Computed values

full-Heusler CrCo$_{2}$Ge, (110) surface plane; r²SCAN (remark: on (110), next to Co and Cr); NH$_{3}$ dissociated-state energy with the fragments next to each other (r2SCAN meta-GGA) -1.54 eV
CoThGe$_{2}$ (space group No. 63), (131) surface plane, without spin polarization; r²SCAN; surface energy σ 1.26 J/m²
Li$_{2}$KP (space group No. 59), neutral potassium vacancy, K-rich conditions; r²SCAN; formation energy E$_{f}$ 1.67 eV
BeTi$_{3}$Ge$_{4}$Sb$_{2}$ (space group No. 129); r²SCAN; cell volume per atom 16.9 Å³ per atom
Ti$_{4}$C$_{3}$Bi (space group No. 194), (0001) surface plane; r²SCAN; surface energy σ 0.36 J/m²
ordered Ga$_{1.5}$Al$_{0.5}$Se$_{3}$ (space group No. 12); r2SCAN+rVV10; formation energy -0.71 eV per atom
MoNbInO$_{7}$ (space group No. 147); r²SCAN; high-frequency dielectric constant ε$_{∞}$ (r2SCAN) 4.49
Ni$_{3}$GeSb (space group No. 62); r²SCAN; magnetic moment 0.00 Bohr magnetons per atom
CuReO4 (space group P-1); r2SCAN+U+rVV10; bulk modulus B$_{0}$ 44 GPa [measured: CuReO4 (I41cd): bulk modulus = 26 GPa (295 K, synchrotron X-ray diffraction in a diamond anvil cell with helium)]
GeTa$_{2}$O$_{6}$ (space group No. 9); HSE; calculated band gap E$_{g}$ 3.33 eV
Bi$_{3}$Pd$_{12}$Mn (space group No. 123), (114) surface plane; RPBE; adsorption energy of COOH calculated with the RPBE functional -0.60 eV; adsorption energy of HCOO calculated with the RPBE functional -0.86 eV; RPBE adsorption energy difference (COOH minus HCOO) 0.25 eV
SnInAgSe$_{2}$S$_{2}$ (space group No. 74), (211) surface plane; r²SCAN; surface energy σ 0.39 J/m²